According to PBEsol, pyrite-type GeN<sub>2</sub> has a calculated band gap E<sub>g</sub> of 2.36 eV.
According to SevenNet-l3i5 (machine-learned potential), Nb<sub>4</sub>CN<sub>3</sub> (Amm2, orthorhombic) has a formation energy per atom of -0.85 eV/atom.
According to r2SCAN+D3(BJ), Sr<sub>2</sub>ZnO<sub>2</sub>ClBr (I4mm, tetragonal) has a directionally averaged hole effective mass (harmonic mean) of 0.728 m₀.
At the HSE06 level, TaNbC (Cm, monoclinic) shows a bulk elastic modulus of 278 GPa.
According to PBEsol, BaPbCl<sub>4</sub> (P4/mmm, tetragonal) has a bulk elastic modulus of 38 GPa.
At the BLYP level, AgGa<sub>3</sub>As<sub>2</sub>Te<sub>2</sub> (P-4m2, tetragonal) shows a bulk elastic modulus of 39 GPa.
According to PBEsol, Mg<sub>2</sub>ScAl (P4/mmm, tetragonal) has a volume of 20.2 Å3/atom.
According to LDA, Y<sub>3</sub>HfO (Pm-3m, cubic) has a volume of 20.8 Å3/atom.
According to rVV10, HfSn<sub>2</sub>S<sub>6</sub> (R-3, rhombohedral) (at 1 GPa) has a lowest q = 0 optical phonon frequency ν<sub>opt</sub> (minus sign if imaginary) of 12.82 1/cm.
According to r2SCAN, Mg3BN3 (P63/mmc) (+1.5% uniaxial strain along [1-100]) (remark: without LO-TO splitting) has a highest optical phonon frequency at Γ of 1846 1/cm.
At the HSE06 level, KNa<sub>2</sub>POS<sub>3</sub> (Cm, monoclinic) (at 1 GPa) shows a calculated minimum direct band gap of 4.373 eV.
According to LDA, In<sub>2</sub>AlGaSe<sub>4</sub> (I-42m, tetragonal) has a density of electronic states g(E) within roughly 0.4 eV on either side of the Fermi level of 0.109 states/eV per atom, a mixing energy relative to InGaSe<sub>2</sub> and InAlSe<sub>2</sub> in the I4/mcm structure of 1.136 meV/atom, a Hill-averaged shear modulus G<sub>H</sub> of 26.15 GPa, a VRH-averaged elastic modulus E of 64.09 GPa, a highest Γ-point phonon frequency of the simulation cell of 387.8 1/cm and a polycrystalline Poisson's ratio ν (Hill average) of 0.225.
At the PBEsol+D3 level, LiInO2 (R-3m) shows a bulk elastic modulus of 103 GPa.
At the r2SCAN+rVV10 level, MgGeTe<sub>2</sub> (P6<sub>3</sub>mc, hexagonal) shows a directionally averaged hole effective mass (harmonic mean) of 0.400 m₀.
At the r2SCAN+rVV10 level, tin monoxide (P6<sub>3</sub>mc, hexagonal) (remark: without LO-TO splitting) shows a highest optical phonon frequency at Γ of 460 1/cm.
At the HSE06 level, MgPb<sub>3</sub>S<sub>2</sub>Se<sub>2</sub> (Pmm2, orthorhombic) shows a calculated minimum direct band gap of 0.685 eV and a directionally averaged hole effective mass (harmonic mean) of 0.127 m₀.
At the PET-OMAD-S (machine-learned potential) level, PtCu (Pmmn, orthorhombic) shows a Hill-averaged shear modulus G<sub>H</sub> of 53.11 GPa, a VRH-averaged elastic modulus E of 146.8 GPa, a polycrystalline Poisson's ratio ν (Hill average) of 0.383, a longitudinal wave speed c<sub>L</sub> in a polycrystal of 4.167 km/s, a speed of sound (shear waves, polycrystal) of 1.817 km/s and a θ<sub>D</sub>^el of 257.6 K. In the lab, PtCu (R-3m) shows a Debye temperature of 313.6 K (calorimetric, specific heat below 30 K).
According to BLYP, TaWTi<sub>2</sub>C<sub>4</sub> (P3m1, trigonal) has a density of electronic states g(E) within roughly 0.2 eV on either side of the Fermi level of 0.548 states/eV per atom.
At the PET-OMAD-S (machine-learned potential) level, Lu4Cu4O4SSe3 (P4mm) (remark: doubtful: it relaxed to a cell whose proportions differ from the given one's by over 8%) shows a bulk elastic modulus of 84 GPa.
According to r2SCAN, Fr4Au4Se3S (Imm2) (at 4.5 GPa) has a one-third of the trace of the high-frequency dielectric tensor of 5.131 and a static refractive index n(0) averaged over directions of 2.265.
At the mBEEF level, Ba<sub>2</sub>MgIn<sub>3</sub> (Cm, monoclinic) shows a calculated band gap E<sub>g</sub> of 0.00 eV.
At the HSE06 level, RbKPdBrCl<sub>3</sub> (Pm, monoclinic) shows a formation energy per atom of -1.52 eV/atom.
According to PBEsol, CsPN<sub>2</sub> (Fd-3m, cubic) (remark: without LO-TO splitting) has a highest optical phonon frequency at Γ of 1178 1/cm.
At the r2SCAN level, MgCd2O3 (P-3m1) shows a lattice parameter a of 3.202 Å, a unit-cell edge length c of 8.027 Å, a theoretical density of 6.923 g/cc, a mean nearest-neighbour distance of 2.249 Å, a shortest Mg–neighbor distance in the first coordination shell of 2.166 Å and a longest Mg bond length in the first coordination shell of 2.166 Å.